Computed values

When MgCd₂HgSSe₃ (Pm) is calculated with DFT (LDA), the calculated smallest direct gap is 0.553 eV.

We ran hybrid DFT (HSE06) on Ca₂Pb₃O₈ (C2/m) (P = 10 GPa) and found that its calculated smallest direct gap is 2.970 eV.

We ran hybrid DFT (HSE06) on In2SnI4 (C2/m) and found that its calculated smallest direct gap is 2.152 eV.

We ran HSE06+D3(BJ) on 3R-WS₂ (R3m) (under uniaxial strain of +1.2% in the [1-100] direction) and found that its calculated smallest direct gap is 2.255 eV. Measurements on unstrained WS2 (3R, R3m) find a smallest direct gap of 2.06 eV (77 K, A exciton transition energy, exciton binding not added).

We ran r²SCAN+D3(BJ)-ATM on cubic perovskite SrTiO₃ (strained +3.38% in shear between [110] and [001]) and found that its calculated smallest direct gap is 2.481 eV. Experimentally, unstrained SrTiO3 (cubic perovskite, Pm-3m) has a smallest direct gap of 3.77 eV (single crystal, 300 K, spectroscopic ellipsometry).

We ran hybrid DFT (HSE06) on K₂YInO₄ (P2/m) and found that its calculated smallest direct gap is 4.287 eV.

We ran DFT (r2SCAN) on Y₆C₃Se₂S (C2/m) (+1.5% (001) biaxial strain) and found that its calculated smallest direct gap is 0.529 eV.

When K₆O₂S (P-31m) is calculated with hybrid DFT (HSE06), the calculated smallest direct gap is 1.964 eV.

We ran hybrid DFT (HSE06) on MgZrIrIn (F-43m) and found that its calculated smallest direct gap is 1.851 eV.

When Sr₂ZrTiO₆ (C2/m) is calculated with revPBE0, the calculated smallest direct gap is 5.001 eV.

We ran TPSSh on Mg3BN3 (P4/mmm) (+1% biaxial strain in the (001) plane) and found that its calculated smallest direct gap is 1.032 eV.

We ran LAK on Ga₃AlPAs₃ (R3m) (P = 4 GPa) and found that its calculated smallest direct gap is 2.008 eV.

We ran HSEsol on Ge₂SnN₄ (R3m) and found that its calculated smallest direct gap is 2.263 eV.

We ran HLE17 on GaBPSb (I2₁2₁2₁) and found that its calculated smallest direct gap is 0.739 eV.

When SrHfSe₃ (P-1) is calculated with DD-r²SCANH, the calculated smallest direct gap is 1.393 eV.

We ran hybrid DFT (HSE06) on Cu₃TaS₃Se (R3m) and found that its calculated smallest direct gap is 3.343 eV.

We ran DFT (r2SCAN) on 4H-ZnS (P63mc) (-1% uniaxial strain along [0001]) and found that its calculated smallest direct gap is 2.786 eV. Measurements on unstrained ZnS (4H, P63mc) find a band gap of 3.85 eV.

When Ca₂HfSnO₆ (C2/m) (in the Sr₂HfSnO₆ lattice) is calculated with r²SCAN+rVV10, the calculated smallest direct gap is 4.460 eV.

When SnPt₃S₈ (P-3m1) is calculated with HSEsol, the calculated smallest direct gap is 1.737 eV.

When rocksalt SrO (+2.4% biaxial strain parallel to (110), zero out-of-plane strain) is calculated with mTASK, the calculated smallest direct gap is 5.568 eV. In the lab, unstrained SrO (NaCl structure, Fm-3m) shows a smallest direct gap of 5.79 eV (2 K, at X).

We ran PBE0-1/3 on ordered Cs₁.₅Rb₀.₅S (P-4m2) (P = 0.5 GPa) and found that its calculated smallest direct gap is 4.160 eV.

We ran DD-r²SCANH on Mg2GeO4 (Fd-3m) (+2.4% uniaxial strain along [001]) and found that its calculated smallest direct gap is 6.712 eV. Measurements on Mg2GeO4 (spinel, Fd-3m) find an optical gap of 5.1 eV (film, spectroscopic ellipsometry).

We ran DD-PBE0 on BN (Fmm2) and found that its calculated smallest direct gap is 6.760 eV. When BN (hexagonal layered, P63/mmc) is measured, the smallest direct gap is 6.36 eV (film, 300 K, photocurrent excitation spectroscopy).

When CsSnF3 (R3c) is calculated with GW (G0W0 from PBEsol), the calculated smallest direct gap is 6.243 eV.

We ran hybrid DFT (HSE06) on stannite-type Cu₂ZnGeS₄ (-1.5% (001) biaxial strain) and found that its calculated smallest direct gap is 1.774 eV, its ΔE vs. the undeformed cell is 2.711 meV per atom and its mean in-plane normal stress in the tension-positive convention is -1.559 GPa. Experiment gives unstrained Cu2ZnGeS4 (stannite, I-42m) a band gap of 2.25 eV (300 K, direct).

When ordered MgS₀.₅Se₀.₅ (R-3m) (-2% (0001) biaxial strain) is calculated with hybrid DFT (HSE06), the calculated smallest direct gap is 3.730 eV.

We ran DFT-PBEsol on InAl₄P₄As (R3m) and found that its calculated smallest direct gap is 1.929 eV.

When K₂CdGeS₄ (I-4) is calculated with hybrid DFT (HSE06), the calculated smallest direct gap is 3.416 eV and the direction-averaged hole mass mh (harmonic mean) is 1.049 m_0.

When AgSeO3 (P21/m) is calculated with DFT-PBEsol, the calculated smallest direct gap is 0.735 eV.

When ordered GeS₀.₈Te₀.₂ (R-3m) is calculated with HISS, the calculated smallest direct gap is 0.504 eV.

When Sc₂InGa₃N₆ (P-3m1) is calculated with hybrid DFT (HSE06), the calculated smallest direct gap is 2.977 eV.

When tetragonal perovskite KNbO₃ (under uniaxial strain of -1% in the [001] direction) is calculated with hybrid DFT (HSE06), the calculated smallest direct gap is 3.880 eV.